{"compound": "MgCdTe2", "space_group": "R3m", "method": "r²SCAN+rVV10", "volume [Å³ per atom]": 34.0}
{"compound": "2H-SiC", "space_group": "P6_3mc, No. 186", "system": "(0001) plane strained biaxially by +0.75%", "method": "PBE", "remark": "without LO-TO splitting", "top optical phonon [cm⁻¹]": 816, "measured": "unstrained SiC (3-layer polytype, F-43m): highest zone-centre phonon = 795 cm⁻¹ (Raman)"}
{"compound": "Cs2SnBr3I3", "space_group": "Fmm2", "method": "PBE", "theoretical band gap [eV]": 0.58, "measured": "Cs2SnBr3I3 (cubic, Fm-3m): band gap = 1.43 eV"}
{"compound": "hafnium zirconium tin selenide HfZrSnSe6", "system": "two-dimensional (2D) nanosheet, in-plane ε_xx = ε_yy = +4.5%", "method": "LDA", "ionization potential [eV]": 6.28}
{"compound": "MnFePd3Ni3 intermetallic", "space_group": "P4mm, No. 99", "system": "(001) plane strained biaxially by -0.5%", "method": "PBEsol", "density of states within about 0.2 eV of the Fermi level [states/eV per atom]": 0.689, "spin polarisation near the Fermi level [%]": -38.38, "largest spin moment on one atom [μB]": 3.627, "energy relative to the unstrained cell [meV/atom]": 0.562, "mean in-plane stress, positive in tension [GPa]": -1.111}
{"compound": "Au2Bi intermetallic", "space_group": "P6_3/mmc, No. 194", "system": "at 0.5 GPa", "method": "PBEsol", "density of states within about 0.2 eV of the Fermi level [states/eV per atom]": 0.360}
{"compound": "VReS2Te2", "space_group": "P-6m2, No. 187", "system": "using the NbReS2Te2 cell parameters", "method": "rev-vdW-DF2", "density of states within about 0.2 eV of the Fermi level [states/eV per atom]": 0.634, "spin polarisation near the Fermi level [%]": -15.59, "largest spin moment on one atom [μB]": 0.787}
{"compound": "lithium tantalum niobium oxide Li2TaNbO6", "space_group": "R-3, No. 148", "system": "(0001) plane strained biaxially by +1%", "method": "PBE", "mean electron mass [electron masses]": 0.63}
{"compound": "LuSi2TaO8", "space_group": "I-4, No. 82", "method": "RPBE", "theoretical band gap [eV]": 3.36}
{"compound": "NiP2S4", "space_group": "C2/m, No. 12", "system": "using the NiV2S4 cell parameters", "method": "PBE", "mean distance to the nearest neighbour [Å]": 2.252, "mean distance from the P site to its 9 nearest neighbours [Å]": 2.655}
{"compound": "sodium lutetium nickel oxide NaLuNi6O8", "space_group": "P1, No. 1", "method": "PBE+U", "largest spin moment on one atom [μB]": 1.670}
{"compound": "Mg2PdZn intermetallic", "space_group": "P4/mmm, No. 123", "system": "-3% uniaxial deformation along [110]", "method": "r2SCAN", "remark": "doubtful", "mean Fermi velocity [10⁵ m/s]": 9.225}